Computed values

PBEsol run on triclinic AlGaMgS3Te (space group No. 1) finished: static relative permittivity = 9
TM run on Sr2CuPdCl8 (space group Fmmm) (remark: not the ground state) finished: net magnetization = 0.1 μB/atom
r2SCAN run on D022 Pt3V (space group No. 139), (100) plane strained biaxially by +3% (remark: without LO-TO splitting) finished: highest Γ-point phonon frequency = 179 cm⁻¹
r2SCAN run on monoclinic SnCu5 (space group No. 5) (remark: without LO-TO splitting) finished: highest Γ-point phonon frequency = 234 cm⁻¹
LAK run on cubic Sr4NaB3N6 (space group No. 229) finished: ΔH_f = -1.3 eV atom⁻¹
revTPSS run on CaCuPN (space group P4/nmm) finished: volume per atom = 14 A^3/atom
WC run on L12 PtNi3 (space group Pm-3m), +1% biaxial strain in the (001) plane finished: net magnetization = 0.6 μB/atom; vs observed: unstrained PtNi3 (Cu3Au type (L1_2), ordered, Pm-3m): saturation moment per atom 0.38 μB (annealed, ordered; extrapolated to 0 K)
PET-MAD-S 1.6 (machine-learned potential) run on monoclinic CoZr2Si2 (space group No. 12), -0.8% [010] uniaxial strain finished: volume per atom = 16 A^3/atom
GW (G0W0@PBEsol) run on cubic AlLa (space group No. 221), fixed YAl cell finished: calculated band gap = 0.0 eV; vs observed: unstrained AlLa (Cmcm): band gap 0 eV (a metal, no gap)
rev-vdW-DF2 run on tetragonal Cd2RbCsP2 (space group No. 99), (001) plane strained biaxially by +1.6% finished: E(ε) − E(0) = 2.682 meV per atom, mean in-plane stress (negative in compression) = 0.891 GPa
vdW-DF3-opt1 run on WPtCu (space group I4mm) finished: calculated band gap = 0.0 eV
PET-OMat-S (machine-learned potential) run on tetragonal GaZn2Ti3 (space group No. 123) (remark: without LO-TO splitting) finished: highest Γ-point phonon frequency = 249 cm⁻¹
HSE06 run on cubic Cu3HfSe4 (space group No. 215) finished: ΔH_f = -0.6 eV atom⁻¹
r2SCAN run on monoclinic InTlNa2Br4 (space group No. 10), +3% [100] uniaxial strain finished: volume per atom = 32 A^3/atom
r2SCAN run on monoclinic Sr6S5 (space group No. 12) (remark: without LO-TO splitting) finished: highest Γ-point phonon frequency = 233 cm⁻¹
r2SCAN run on tetragonal PbMnAg2Te4 (space group No. 121) (remark: without LO-TO splitting) finished: highest Γ-point phonon frequency = 203 cm⁻¹